Computed values

Task: estimate the LDA result for YAlO3 (Pnma).
Answer: calculated VBM–CBM gap 5.71 eV

Task: estimate the LDA (VWN) result for Cd2Hg2S3Se (Pmm2).
Answer: calculated VBM–CBM gap 0.00 eV

Q: What does LDA give for LaPtSi (I41md) (-1.5% biaxial strain in the (001) plane)?
A: The electronic density of states near the Fermi level (within about 0.2 eV) is 0.633 states/eV per atom and the mean biaxial stress (tension positive) is -2.394 GPa.

Task: estimate the WC result for hexagonal BaRh3Sn2 (P6/mmm) (remark: doubtful: the k-mesh, or the interpolation on it, may be too coarse).
Answer: electronic density of states near the Fermi level (within about 0.2 eV) 0.332 states/eV per atom

Task: estimate the BLYP result for ZnVN2 (R-3m).
Answer: V/N 9.9 Å3/atom

Q: What does HSE06 give for chalcopyrite ZnSiP2 (I-42d)?
A: The calculated min. direct gap is 2.004 eV.
Experiment gives it a smallest direct gap of 2.96 eV (chalcopyrite, 298 K, at Gamma).

Task: estimate the r2SCAN result for tetragonal HfTiAgCu (P4mm).
Answer: ab-plane ρ × λ 11.36 10⁻¹⁶ Ω m² and ρ_0 × λ (∥ c) 17.52 10⁻¹⁶ Ω m²

Q: What does MACE-MPA-0 (machine-learned potential) give for tetragonal EuMoCoP2 (I-4m2) (keeping the EuFeCoP2 lattice)?
A: The lowest zone-center optical phonon frequency (negative if imaginary) is 123.9 cm^-1.

Task: estimate the PBEsol+DMFT result for monoclinic In2CuGa3O6 (C2/m) (-3% (001) biaxial strain).
Answer: largest paramagnetic-state d-shell local moment at long times 0.014 Bohr magnetons, max. d-shell μ_inst 0.308 Bohr magnetons and quasiparticle mass renormalization 1.001

Task: estimate the PET-OMat-S+D3(BJ) (machine-learned potential) result for trigonal ZrSn2S4Se2 (P3m1) (pressurized to 4 GPa) (remark: without LO-TO splitting).
Answer: highest phonon wavenumber at q = 0 (without LO–TO splitting) 359 cm^-1

Task: estimate the r2SCAN result for orthorhombic TaRh2 (Cmmm) (remark: without LO-TO splitting).
Answer: highest phonon wavenumber at q = 0 (without LO–TO splitting) 235 cm^-1

Task: estimate the PBEsol result for orthorhombic NiCu3 (Cmmm).
Answer: room-temperature resistivity 2.9 micro-ohm cm
As measured, Cu0.75Ni0.25 (alloy, Fm-3m) has a resistivity of 30.6 μΩ cm (polycrystal, 293 K, annealed, nominal composition).

Task: estimate the HSE06 result for rhombohedral PbSnSSe (R3m) (pressurized to 1.5 GPa).
Answer: calculated min. direct gap 0.175 eV

Q: What does r2SCAN give for L21 MnCo2Sn (uniaxial [110] strain of +3%)?
A: The net magnetic moment μ is 1.31 μ_B/atom.
When MnCo2Sn (Fm-3m) is measured, the net moment is 1.26 μB/atom (at 5 K, by SQUID magnetometry, on a polycrystal).

Q: What does SCAN+rVV10 give for LaAgCdSb2 (P3m1) (+3% shear strain between [11-20] and [1-100])?
A: The calculated min. direct gap is 0.540 eV.

Task: estimate the AM05 result for orthorhombic MgCuAl (Imma).
Answer: calculated VBM–CBM gap 0.00 eV

Task: estimate the PBEsol+U result for orthorhombic SrMg2Si2O7 (Imm2) (remark: doubtful).
Answer: harmonic average of the effective mass of holes over crystal directions 3.338 m_e

Task: estimate the r2SCAN result for tetragonal HfGeS4 (I4_1/a).
Answer: harmonic average of the effective mass of holes over crystal directions 0.631 m_e

Task: estimate the r2SCAN result for cubic VFe3 (Pm-3m) (uniaxial [111] strain of -0.5%) (remark: doubtful).
Answer: lowest zone-center optical phonon frequency (negative if imaginary) 169.0 cm^-1

Task: estimate the HSE06 result for MgZn2S2Se (P3m1).
Answer: calculated min. direct gap 2.849 eV and harmonic average of the effective mass of holes over crystal directions 0.414 m_e

Q: What does MACE-MPA-0 (machine-learned potential) give for tetragonal Ag2Zn (I4/mmm) (+1.2% (100) biaxial strain) (remark: doubtful: it relaxed to a cell whose proportions differ from the given one's by over 8%)?
A: The E(ε) − E(0) is 1.233 meV atom⁻¹ and the mean biaxial stress (tension positive) is 0.937 GPa.

Q: What does evGW0@r2SCAN give for orthorhombic Sn2GeSiO8 (Imm2)?
A: The calculated min. direct gap is 4.124 eV.

Task: estimate the r2SCAN result for monoclinic ZrTiTa4Mo6 (C2/m) (remark: without LO-TO splitting).
Answer: highest phonon wavenumber at q = 0 (without LO–TO splitting) 249 cm^-1

Q: What does HSE06 give for tetragonal Sr2PtZn (P4/mmm) (remark: doubtful: it includes the strain energy of another functional's geometry)?
A: The formation energy is -0.45 eV/atom.